DFT results

compound; symmetry; case; functional; remark; magnetic moment [μB/atom]; observed
Co2Ir2Rh; #63; -; HISS; doubtful: the cell isn't fully relaxed; 1.06; -
BiFeB2O6; R-3; on the lattice of YFeB2O6; r2SCAN+rVV10; -; 0.50; -
AgF6O2; #2; under 1 GPa; BEEF-vdW; -; 0.11; -
Cu2O6SiSn; #25; -; N12; not the ground state; 0.20; -
L12 Co3Ti; -; -3.6% biaxial strain in (111), no Poisson relaxation; DFT-LDA; -; 0.00; -
FOPr; #129; -; r²SCAN; -; 0.67; -
Al2CoNi; #123; -; rSCAN; -; 0.25; -
IrMnNbNi; #47; -; DFT-LDA; -; 0.50; -
Cl6MnRbSc; #149; -; r2SCAN+rVV10; -; 0.56; -
alpha-AuF6O2; -; under 3 GPa; vdW-DF-C09; -; 0.11; -
L12 CrNi3; -; +1% axial strain in the [001] direction; r²SCAN; -; 0.55; -
CoTa; #221; -; DFT-LDA; not the ground state; 0.00; -
Co2GaHg3Ni2; #69; -; r²SCAN; -; 0.36; -
F6NiZr; #225; biaxial ε_∥ = -0.75%, (001) plane; AM05+U; -; 0.25; -
D019 Fe3Sn; #194; +2.4% biaxial strain in (0001), no Poisson relaxation; GGA-PBEsol; -; 1.72; Fe3Sn (P63/mmc): net moment = 1.7 μB/atom (at 2 K, by SQUID magnetometry, on a single crystal)
D03-ordered AlFe3; -; -; HSE12s; doubtful: the cells may be in different spin or electronic states, so their differences needn't come from the stated change; 2.26; saturation moment per atom = 1.3 μB